DFT results

With r²SCAN+U, we obtain for Rb2GaPu3O12 (C2/m, monoclinic) a volume magnetization μ0M of 0.11 T. With r²SCAN, we obtain for Ag5Bi2O6 (P-31m, trigonal) a volume magnetization μ0M of 0.025 T and a spin polarization ratio at the Fermi level of -6 %. Calculations on Sr3YCo2O8 (Pm) with r²SCAN+U yield a volume magnetization μ0M of 0.20 T and a spin polarization ratio at the Fermi level of 100 %. With r²SCAN, we obtain for AgMnSe2 (P3m1, trigonal) a volume magnetization μ0M of 0.54 T and a spin polarization ratio at the Fermi level of 100 %. Calculations on Cr2RuPt9 (P4/mmm) with r²SCAN yield a volume magnetization μ0M of 0.18 T and a spin polarization ratio at the Fermi level of 41 %. With r²SCAN+U, we obtain for LaFe12O19 (P63/mmc) a volume magnetization μ0M of 0.64 T. Calculations on La6Zn2N (P2_1/c, monoclinic) with r²SCAN yield a volume magnetization μ0M of 0.044 T and a spin polarization ratio at the Fermi level of 33 %. Calculations on MnCoNi2 (I4/mmm, tetragonal) with r²SCAN yield a volume magnetization μ0M of 1.75 T and a spin polarization ratio at the Fermi level of -52 %. With r²SCAN, we obtain for HfZrPt (Fmmm, orthorhombic) a volume magnetization μ0M of 0.025 T and a spin polarization ratio at the Fermi level of -8 %. With r²SCAN, we obtain for Mg14MnZn (P-6m2, hexagonal) a volume magnetization μ0M of 0.14 T and a spin polarization ratio at the Fermi level of -13 %. With r²SCAN, we obtain for YbSc3(BO3)4 (P-1, triclinic) a volume magnetization μ0M of 0.056 T. Calculations on Sr2CaSi2 (P4/mbm, tetragonal) with r²SCAN yield a volume magnetization μ0M of 0.023 T and a spin polarization ratio at the Fermi level of 54 %. Calculations on Ca3Ni8Pt (R-3m, rhombohedral) with r²SCAN yield a volume magnetization μ0M of 0.21 T and a spin polarization ratio at the Fermi level of -52 %. Calculations on RbK2GdTa2O8 (P-3m1, trigonal) with r²SCAN yield a volume magnetization μ0M of 0.32 T. With r²SCAN+U, we obtain for Ba2CaCuV2F14 (C2/c) a volume magnetization μ0M of 0.13 T. Calculations on RbK2Gd(PO4)2 (P-3m1, trigonal) with r²SCAN yield a volume magnetization μ0M of 0.37 T. With r²SCAN, we obtain for EuIn4 (C2/m, monoclinic) a volume magnetization μ0M of 0.59 T and a spin polarization ratio at the Fermi level of 21 %. Calculations on CuNi4InSe8 (F-43m, cubic) with r²SCAN yield a volume magnetization μ0M of 0.17 T and a spin polarization ratio at the Fermi level of 100 %. With r²SCAN, we obtain for La4AuIn3 (P4/mmm, tetragonal) a volume magnetization μ0M of 0.012 T and a spin polarization ratio at the Fermi level of 16 %. With r²SCAN, we obtain for Ba5InSi2 (I4/mcm, tetragonal) a volume magnetization μ0M of 0.027 T and a spin polarization ratio at the Fermi level of -63 %. Calculations on CoPd3 (P6_3/mmc, hexagonal) with r²SCAN yield a volume magnetization μ0M of 0.65 T and a spin polarization ratio at the Fermi level of -73 %. Experimentally, CoPd3 (alloy, Fm-3m) has a saturation moment per atom of 0.85 μB (magnetic induction). Calculations on Cs3Ce3SnS8 (R-3m) with r²SCAN+rVV10 yield a volume magnetization μ0M of 0.059 T and a spin polarization ratio at the Fermi level of 89 %. With r²SCAN, we obtain for B2 TiCu (Pm-3m, cubic) a volume magnetization μ0M of 0.40 T and a spin polarization ratio at the Fermi level of -44 %. Calculations on Ti2Fe2Ir2ZnAl (P-4m2, tetragonal) with r²SCAN yield a volume magnetization μ0M of 0.14 T and a spin polarization ratio at the Fermi level of 7 %. Calculations on Ra2EuMoO6 (Fm-3m, cubic) with r²SCAN yield a volume magnetization μ0M of 0.51 T and a spin polarization ratio at the Fermi level of 100 %. Calculations on ZrFe4Zn (F-43m, cubic) with r²SCAN yield a volume magnetization μ0M of 1.18 T and a spin polarization ratio at the Fermi level of -65 %. With r²SCAN+rVV10, we obtain for Li2PbNpBr8 (P-1, triclinic) a volume magnetization μ0M of 0.093 T. Calculations on Zr2V3Fe (R-3m, rhombohedral) with r²SCAN yield a volume magnetization μ0M of 0.13 T and a spin polarization ratio at the Fermi level of -35 %. Calculations on SrYMn2O6 (Pmn2_1, orthorhombic) with r²SCAN+U yield a volume magnetization μ0M of 0.73 T and a spin polarization ratio at the Fermi level of 100 %. Calculations on TiZn2 Laves phase with r²SCAN yield a volume magnetization μ0M of 0.36 T and a spin polarization ratio at the Fermi level of -5 %. With r²SCAN, we obtain for Rb2NaPuOF5 (I4mm, tetragonal) a volume magnetization μ0M of 0.26 T. With r²SCAN+U, we obtain for RbU(SO4)2 (P6_3/mmc, hexagonal) a volume magnetization μ0M of 0.20 T.